We ran PBEsol on Cu2Cr2PAs in P4mm and found that its heat of formation is -0.09 eV/atom.
We ran CHGNet 0.3.0 (machine-learned potential) on niobium arsenide in I41md ((001)-plane biaxial strain: +2.4%) (remark: without LO-TO splitting) and found that its top zone-centre optical mode is 171 cm⁻¹. Experimentally, unstrained NbAs (non-centrosymmetric body-centred tetragonal (NbAs type), I41md) has a highest zone-centre phonon of 268.2 cm⁻¹ (single crystal, 300 K, polarized micro-Raman).
When zinc-blende SiGe is calculated with MACE-MPA-0 (machine-learned potential) (remark: without LO-TO splitting), the top zone-centre optical mode is 316 cm⁻¹. Experimentally, Si0.5Ge0.5 (diamond-type random alloy, Fd-3m) has a highest zone-centre phonon of 490 cm⁻¹ (film, 300 K, Raman scattering).
When NiPdCo6 in Pm ((001)-plane biaxial strain: -4.5%) is calculated with LAK, the total magnetic moment per atom is 1.52 μB per atom.
When BC2N in P2221 is calculated with PBE0, the calculated bandgap is 4.10 eV. When BC2N (phase not stated) is measured, the band gap is 2.0 eV.
We ran PET-OMat-S (machine-learned potential) on Ti2PtCu in P4/mmm and found that its lowest zone-center optical phonon frequency (negative if imaginary) is 97.39 cm⁻¹.
We ran PBE on Zr3Al4C6 in R-3m (remark: doubtful: it includes the strain energy of another functional's geometry) and found that its heat of formation is -0.50 eV/atom.
We ran SevenNet-0 (machine-learned potential) on SnZn2GeO6 in R3 and found that its heat of formation is -1.53 eV/atom.
When Ga2AlSb3 in P3m1 is calculated with PBEsol+D3(BJ), the polycrystalline shear modulus in the Voigt-Reuss-Hill approximation is 31.64 GPa, the Hill-averaged Young's modulus is 80.10 GPa, the c11 is 104.8 GPa, the c12 is 36.30 GPa and the c13 is 29.83 GPa.
We ran PBEsol on Nb2PbSrO6 in P4/mmm (uniaxially strained by +1% along [001]) and found that its mean density of states in a window of roughly ±0.2 eV centred on E_F is 0.306 states/eV per atom.
When ZnMg5S6 in C2/m (uniaxially strained by -2% along [100]) is calculated with HSE06@PBE, the calculated bandgap is 2.76 eV.
We ran LAK on an isolated sheet of GeSSe (isotropic in-plane strain of +4%) (remark: doubtful: it includes the strain energy of another functional's geometry) and found that its E(ε) − E(0) is 24.66 meV per atom.
We ran PBE on Co8IrTa2Ti in Cm ((001)-plane biaxial strain: +1%) and found that its unit-cell parameter a is 9.031 Å, its unit-cell edge length b is 5.249 Å, its lattice constant c is 6.282 Å, its density is 11.97 g/cm³, its avg. NN distance r_NN is 2.547 Å and its minimum first-shell distance around Ta is 2.554 Å.
When HfTiSrBaO6 in I-4 ((110)-plane biaxial strain: -1%) is calculated with SCAN, the calculated direct band gap is 3.062 eV.
We ran PET-MAD-S 1.6 (machine-learned potential) on V2CP in P4/mmm and found that its polycrystalline shear modulus in the Voigt-Reuss-Hill approximation is 102.0 GPa, its Hill-averaged Young's modulus is 265.2 GPa, its c11 is 345.2 GPa, its c12 is 219.7 GPa, its c13 is 94.14 GPa and its c33 is 477.5 GPa.
We ran rev-vdW-DF2 on germanium difluoride in P212121 (uniaxially strained by +3% along [001]) and found that its volume is 16.0 Å^3/atom. In the lab, unstrained GeF2 (P212121) shows a volume of 16.73 Å³/atom (diffraction).